Computed values

| compound | space group | system | method | remark | result | experiment |
|---|---|---|---|---|---|---|
| Zn8S3Se5 | R3m, no. 160 | - | r²SCAN | - | cell parameter a 3.932 Å; length of lattice vector c 77.13 Å | - |
| Mg2PtPd | Cmmm, no. 65 | - | GGA-PBEsol | - | bulk modulus B 121 GPa | - |
| ZrTiSnS6 | R3, no. 146 | - | LDA | doubtful: the gap is so narrow that the bands may be crossed or inverted | computed bandgap 0.1 eV | - |
| SnSe5 | C2/m | sheet, 4 layers | r²SCAN | - | EA 5.3 eV | - |
| Cs2PtHgBr6 | I4/mmm | (100) surface, 3.9 Å film | HSE | - | ionization potential 6.3 eV | - |
| BaHf4S8 | R-3m, no. 166 | chlorine dopant on a sulfur site (ClS) (site 2 of 2), 1 in 16 | r²SCAN | - | energy of substitution 0.6 eV | - |
| MoSSe | Pnnm | - | r2SCAN+D3(BJ) | - | computed bandgap 1.0 eV | MoSSe (P3m1): band gap = 1.96 eV (film, 1 layer, 13 K, scanning tunnelling spectroscopy) |
| HfPb5O8 | P-4b2, no. 117 | far pair | r²SCAN | - | binding energy E_b of the defect pair (negative for attraction) -0.041 eV | - |
| AgCo2NiF8 | Cmmm, no. 65 | - | r²SCAN | not the ground state | cell parameter a 6.649 Å; b lattice parameter 6.772 Å; length of lattice vector c 6.506 Å; calculated density 4.947 g/cm³; mean distance to the closest neighbouring atom 1.994 Å; shortest interatomic distance 1.923 Å | - |
| calcium carbonate | P-1, no. 2 | (001) slab, 18.7 Å film | HSE | - | ionization potential 7.1 eV | - |
| HgZn2SeTe2 | P3m1, no. 156 | iodine dopant on a selenium site (ISe) (next to 4 Zn), 1 in 6 | r²SCAN | - | cell parameter a 4.385 Å; length of lattice vector c 21.36 Å; mean distance between the dopant and its 4 nearest neighbours 2.970 Å; change in average atomic volume 3.108 % | - |
| YSc5S6 | C2/m | (010) surface, 16.5 Å film | AM05 | - | work function 2.7 eV | - |
| ferric titanate | C2/c, no. 15 | zirconium dopant on a titanium site (ZrTi), 1 in 4 | PBE0-1/3 | - | computed largest E_g near the Fermi energy 5.297 eV; computed energy of the lowest unoccupied state relative to the highest occupied state 5.297 eV; total spin moment m_s of the cell 0.000 μB; maximum spin magnetic moment on a single atom 4.121 μB | undoped Fe2TiO5 (Cmcm): band gap = 2.2 eV |
| La4Zr3O12 | R-3, no. 148 | neutral lanthanum-on-zirconium antisite (LaZr) (site 2 of 2), 38-atom cell | r²SCAN | - | mean outward displacement of first-shell atoms from the defect site 0.187 Å; largest displacement magnitude among host-lattice atoms 0.367 Å | - |
| Sc4Ru2ZnGa | R-3m | (11-20) surface, 11.4 Å film | GGA-PBEsol | - | DOS within ~0.2 eV of E_F 0.747 states/eV per atom | - |
| GaB2As2Sb | Cm, no. 8 | - | r2SCAN+SOC | doubtful: the average over energy may be far from the value at the Fermi level itself, and can even change the other way | DOS within ~0.4 eV of E_F 0.083 states/eV per atom | - |
| CsK2Cu3Sb2 | R-3m, no. 166 | neutral vacant antimony site (VSb), 32-atom cell | r²SCAN | - | mean outward displacement of first-shell atoms from the defect site -0.076 Å; largest displacement magnitude among host-lattice atoms 0.486 Å | - |
| ZnSiSbAs | I2_12_12_1, no. 24 | - | GGA-PBEsol | - | m_h* (harmonic average over directions) 0.092 m_0; Voigt–Reuss–Hill shear modulus 36.60 GPa; Young's modulus (Voigt–Reuss–Hill average) 92.28 GPa; frequency of the highest optical mode at Γ in the computed cell 360.7 cm-1; Poisson's ratio (Voigt–Reuss–Hill average) 0.261; polycrystalline longitudinal elastic wave velocity v_l 4.756 km s⁻¹ | - |
| NbW3Pt2Al6 | R3m, no. 160 | - | r²SCAN | - | ΔH_f -0.5 eV per atom | - |
| GaAlNP | P-4m2, no. 115 | oxygen dopant on a nitrogen site (ON), 1 in 8 | r²SCAN | - | cell parameter a 3.526 Å; length of lattice vector c 9.774 Å; mean distance between the dopant and its 4 nearest neighbours 2.094 Å; change in average atomic volume 0.444 % | - |
| 1T-niobium disulfide | P-3m1, no. 164 | - | r2SCAN+D3(BJ)-ATM | - | DOS within ~0.4 eV of E_F 0.522 states/eV per atom | - |
| CuAg4Au3Al | Cm | - | r²SCAN | - | calculated density 12.47 g/cm³; mean distance to the closest neighbouring atom 2.720 Å; cell parameter a 11.68 Å; b lattice parameter 4.118 Å; length of lattice vector c 8.465 Å; β angle of the conventional unit cell 133.3 ° | - |
| NbW2AlN4 | P3m1 | - | GGA-PBEsol | doubtful: the cell is unstable against strain in DFT | elastic modulus C11 261.8 GPa; elastic modulus C12 251.9 GPa; elastic modulus C13 202.4 GPa; elastic modulus C33 576.1 GPa; elastic modulus C44 -14.15 GPa | - |
| V3Ru2Fe2 | - | (0001)-oriented slab, about 12 Å thick (on the ordered crystal's own axes), with Ni for the outermost Fe | r²SCAN | doubtful: the cells may be in different spin or electronic states, so their differences needn't come from the stated change | magnetic moment 0.5 μ_B/atom | - |
| FePdNi4 | C2/m, no. 12 | (100) slab, 7.5 Å film | r²SCAN | - | magnetic moment 1.1 μ_B/atom | - |
| RhCo5Ni2 | Pmmn | (100) surface, 8.1 Å film | PET-OMat-S (machine-learned potential) | - | surface formation energy 2.0 J/m2 | - |
| W2TiMoSe8 | Pmm2, no. 25 | - | r2SCAN+rVV10 | - | cell parameter a 3.331 Å; b lattice parameter 12.98 Å; length of lattice vector c 5.818 Å | - |
| Sr2GeAs2 | P2_1/c, no. 14 | - | HSEsol | doubtful | optical constant n at 589 nm 3.517 | - |
| PdCu | R-3m | - | r²SCAN | - | DOS within ~0.2 eV of E_F 0.439 states/eV per atom; mean Fermi velocity ⟨v_F⟩ 6.596 10⁵ m/s | - |
| Ag4TeSe5 | I4/m, no. 87 | (110) slab, 18.5 Å film | LDA | - | DOS within ~0.2 eV of E_F 0.489 states/eV per atom | - |
| Nb2SC MAX phase | P63/mmc | (11-20) surface, 6.5 Å film | GGA-PBEsol | - | DOS within ~0.2 eV of E_F 0.807 states/eV per atom | - |
| BaSrMg4 | F-43m, no. 216 | neutral native strontium interstitial (Sr_i), 24-atom cell, from the pure elements | MACE-MPA-0 (machine-learned potential) | - | energy of formation 2.2 eV | - |